chalcopyrite magnesium silicon arsenide / PBEsol / mean atomic volume: 23 Å³/atom
AuCuAgI$_2$Br$_2$ (C2), (1,1) superlattice / MACE-MPA-0 (machine-learned potential) / mean atomic volume: 33 Å³/atom
CuPrO$_3$ (R$\bar{3}$c) / SevenNet-l3i5 (machine-learned potential) / mean atomic volume: 12 Å³/atom
Nb3Co (Pm-3n) / r2SCAN+rVV10 / mean atomic volume: 16 Å³/atom
rutile niobium(IV) oxide / vdW-DF3-opt1 / mean atomic volume: 12 Å³/atom [measured: NbO2 (I41/a): volume = 11.71 Å³/atom (diffraction)]
Er2SbSe (R-3m) / SevenNet-0 (machine-learned potential) / mean atomic volume: 26 Å³/atom
A15 PtTi$_3$ / MACE-MPA-0 (machine-learned potential) / mean atomic volume: 16 Å³/atom [measured: volume = 15.91 Å³/atom (diffraction)]
GaInZnCu$_4$Mn (P4/mmm), (1,1) superlattice / PBEsol / mean atomic volume: 13 Å³/atom
NbB$_2$ (niobium diboride) (R$\bar{3}$m) / MACE-MPA-0 (machine-learned potential) / mean atomic volume: 10 Å³/atom
PbSnTi$_6$ (Pm$\bar{3}$), (1,1) superlattice / MACE-MPA-0 (machine-learned potential) / mean atomic volume: 18 Å³/atom
ZrTiO$_4$ (zirconium titanate) (Pmmm), (1,1) superlattice / r2SCAN / mean atomic volume: 12 Å³/atom
IrAgBa$_2$S$_4$ (C2/m), (1,1) superlattice / LDA / mean atomic volume: 24 Å³/atom
Cd$_2$Zn$_2$Ca$_2$Ba (R$\bar{3}$m) / r2SCAN / mean atomic volume: 30 Å³/atom
HfFeIrAl (F-43m) / r2SCAN / mean atomic volume: 14 Å³/atom
3R-TaSe2 (R3m) / rev-vdW-DF2 / mean atomic volume: 22 Å³/atom [measured: TaSe2 (P63/mmc): volume = 21.67 Å³/atom (diffraction)]
SnSeS (P3m1), (2,2) superlattice / PET-MAD-S 1.6+D3(BJ) (machine-learned potential) / mean atomic volume: 24 Å³/atom
ScAlTe2 (P-6m2), 2 + 2 superlattice / r2SCAN+D3(BJ)-ATM / mean atomic volume: 26 Å³/atom
SnHgBa$_2$ (P4/mmm) / PET-MAD-S 1.6 (machine-learned potential) / mean atomic volume: 37 Å³/atom
GaZnNi$_2$Pd$_2$Hf$_2$ (P$\bar{4}$m2), (1,1) superlattice / r2SCAN / mean atomic volume: 15 Å³/atom
InAlAg$_2$La (I4mm), (3,3) superlattice / r2SCAN / mean atomic volume: 23 Å³/atom
anatase-type ZrO2 (I41/amd) / HSE06 / mean atomic volume: 14 Å³/atom [measured: ZrO2 (P21/c): volume = 11.73 Å³/atom (298 K, diffraction)]
LuYGe$_2$ (Pmma), (1,1) superlattice / optB88-vdW (remark: doubtful: the cell isn't fully relaxed) / mean atomic volume: 22 Å³/atom
altaite (lead monotelluride) / SevenNet-0 (machine-learned potential) / mean atomic volume: 35 Å³/atom [measured: volume = 33.36 Å³/atom (120 K, diffraction)]
BaNiPdGa (P21/m), 2 + 2 superlattice / PBEsol / mean atomic volume: 22 Å³/atom
InCuSeS (P$\bar{4}$), (2,2) superlattice / r2SCAN / mean atomic volume: 23 Å³/atom
MoSi2-type Au2Al (I4/mmm) / HSE06 / mean atomic volume: 16 Å³/atom
Al$_2$Pt$_3$Co (Cm) / EAM (force field) (remark: doubtful: it relaxed to a cell whose proportions differ from the given one's by over 8%) / mean atomic volume: 14 Å³/atom
CeSnO4 (R-3m), 2 + 2 superlattice / PBEsol / mean atomic volume: 12 Å³/atom
B2 GaNi (Pm$\bar{3}$m) / LDA / mean atomic volume: 11 Å³/atom [measured: volume = 12.09 Å³/atom (diffraction)]
Bi$_2$O$_3$ (bismuth sesquioxide) (P$\bar{3}$m1) / SevenNet-0 (machine-learned potential) / mean atomic volume: 16 Å³/atom [measured: Bi2O3 (P-421c): volume = 16.88 Å³/atom (diffraction)]
Cu$_4$Pd$_6$ZnMg (P$\bar{3}$m1), (2,2) superlattice / SevenNet-l3i5 (machine-learned potential) / mean atomic volume: 14 Å³/atom
GaInAu$_2$Hf$_2$ (R3m), (1,1) superlattice / PBEsol / mean atomic volume: 21 Å³/atom